Compound & Symmetry & System & Theory & Remark & Computed band gap [eV] & measured \\
\hline
orthorhombic FeNiB$_{2}$ & Pmc2$_{1}$, No. 26 & - & DFT (r2SCAN) & - & 0.00 & - \\
BaCaMgWN4 & P21/m & - & DFT (r2SCAN) & - & 2.40 & - \\
rhombohedral CdGe$_{6}$Te$_{7}$ & R3m, No. 160 & - & hybrid DFT (HSE06) & - & 0.55 & - \\
orthorhombic BiInWO$_{6}$ & Pna2$_{1}$, No. 33 & - & hybrid DFT (HSE06) & - & 3.64 & - \\
trigonal In$_{2}$Ta$_{4}$MoSe$_{10}$ & P-3m1, No. 164 & - & rev-vdW-DF2 & - & 0.00 & - \\
4H-SiC & - & - & hybrid DFT (HSE06) & - & 3.15 & band gap 3.26 eV (4H polytype) \\
triclinic Hg$_{3}$V$_{2}$O$_{6}$ & P-1, No. 2 & - & DD-r2SCANH with spin-orbit coupling & - & 2.32 & - \\
rhombohedral B$_{6}$O & R-3m, No. 166 & start: r²SCAN & GW (G₀W₀@r2SCAN) & - & 3.20 & - \\
monoclinic V$_{2}$Mo$_{3}$O$_{14}$ & C2, No. 5 & - & r2SCAN+rVV10 & - & 2.76 & - \\
Cs4ZnSnBi2Te2 & C2 & - & hybrid DFT (HSE06) & - & 1.33 & - \\
cubic Hg$_{3}$CdO$_{4}$ & P-43m, No. 215 & - & DFT (r2SCAN) & without spin-orbit coupling & 0.00 & - \\
L12 LaSn3 & Pm-3m & - & r2SCAN+rVV10 & - & 0.00 & band gap 0 eV (a metal, no gap) \\
rhombohedral TlYO$_{2}$ & R-3m, No. 166 & - & r2SCAN+rVV10 & - & 1.80 & - \\
orthorhombic Li$_{2}$O$_{2}$ & Pbca, No. 61 & - & DFT (r2SCAN) & - & 4.08 & Li2O2 (P63/mmc): optical gap 3.0 eV (powder, 295 K, UV/Vis diffuse reflectance) \\
orthorhombic In$_{15}$AlO$_{24}$ & Aea2, No. 41 & - & DFT (r2SCAN) & - & 1.41 & - \\
cubic LaNiSb & F-43m, No. 216 & - & hybrid DFT (HSE06) & - & 0.68 & - \\
trigonal NaAg$_{3}$Ti$_{2}$Se$_{6}$ & P31m, No. 157 & - & hybrid DFT (HSE06) & - & 1.07 & - \\
tetragonal ZnNi$_{2}$O$_{4}$ & I4$_{1}$/amd, No. 141 & - & r2SCAN+U & - & 0.06 & - \\
trigonal Mg$_{3}$Ta$_{6}$O$_{11}$ & P-3m1, No. 164 & - & hybrid DFT (HSE06) & - & 1.35 & - \\
Nb12AlSnSb2 & Fm-3 & - & DFT (r2SCAN) & - & 0.00 & - \\
cubic Dy$_{2}$Ge$_{2}$O$_{7}$ & - & - & hybrid DFT (HSE06) & 4f levels left out & 5.17 & - \\
trigonal Li$_{2}$Ag$_{4}$Te$_{2}$Se & P-3m1, No. 164 & - & r2SCAN+D4 & - & 0.13 & - \\
orthorhombic CsMgGaTe$_{3}$ & Cmcm, No. 63 & - & optB86b-vdW & - & 0.50 & - \\
rhombohedral BaHf(BO$_{3}$)$_{2}$ & R-3, No. 148 & - & hybrid DFT (HSE06) & - & 6.61 & - \\
Na3TaNb2O6 & P-6m2 & - & hybrid DFT (HSE06) & - & 2.04 & - \\
tetragonal Ga$_{2}$SnTe & I-42d, No. 122 & - & hybrid DFT (HSE06) & - & 0.70 & - \\
Ca2Ge7O16 & P-4b2 & - & hybrid DFT (HSE06) & - & 5.08 & optical gap 5.5 eV (powder, diffuse reflectance) \\
Mg2WMoN4 & P-6m2 & - & hybrid DFT (HSE06) & - & 1.04 & - \\
monoclinic Ga$_{3}$SiCN$_{3}$ & Pm, No. 6 & - & hybrid DFT (HSE06) & - & 3.85 & - \\
tetragonal Nb$_{2}$CoB$_{2}$ & P4/mbm, No. 127 & - & DFT (r2SCAN) & - & 0.00 & - \\
orthorhombic SmRhS$_{3}$ & Pnma, No. 62 & - & HSE06+D3 & 4f levels left out & 1.29 & - \\
trigonal BiTeBr & P3m1, No. 156 & - & HSE06 with spin-orbit coupling & - & 0.62 & band gap 0.47 eV (295 K, indirect, absorption edge) \\